DFT results

ZrAl2BaO6 [R32] (at p = 4 GPa) was studied in DFT-PBEsol, where its calculated bandgap energy equals 3.05 eV. Experiment gives WSe2 (P63/mmc) a band gap of 1.16 eV (single crystal, indirect, photocurrent spectroscopy). Within GW (G₀W₀@PBE), 2H-WSe2 [P6_3/mmc] (remark: doubtful) is found to have a calculated bandgap energy of 1.38 eV. Within rSCAN, V4HfS5Se5 [P3m1] (at p = 1 GPa) is found to have a calculated bandgap energy of 0.00 eV. NbBiP2I2 [P2/m] was studied in r2SCAN+rVV10, where its calculated bandgap energy equals 0.00 eV. HfZrSr2O6 [Pmm2] was studied in HSE06@PBE, where its calculated bandgap energy equals 5.35 eV. Within DFT-PBEsol, SnSi3Ge4 [Cc] (remark: doubtful: the gap is so narrow that the bands may be crossed or inverted) is found to have a calculated bandgap energy of 0.03 eV. MoTa2 [P-3m1] was studied in rSCAN, where its calculated bandgap energy equals 0.00 eV. CdHgBr4 [P-4m2] was studied in HSE06@PBE, where its calculated bandgap energy equals 2.78 eV. Within DFT (r2SCAN), a two-dimensional (2D) nanosheet of PtS2 (lattice fixed to that of PtSe2) is found to have a calculated bandgap energy of 1.62 eV. Experimentally, Y2Cl3 (C2/m) has an optical gap of 1.14 eV (at room temperature, from optical reflectance, on a pressed powder). Y2Cl3 [C2/m] (under biaxial strain of +3.6% in the (001) plane) was studied in HSE06@PBE, where its calculated bandgap energy equals 1.17 eV. BSb [F-43m] was studied in HSE06@PBE, where its calculated bandgap energy equals 1.24 eV. Pb3STe2 [I4/mmm] was studied in PBE0, where its calculated bandgap energy equals 1.34 eV.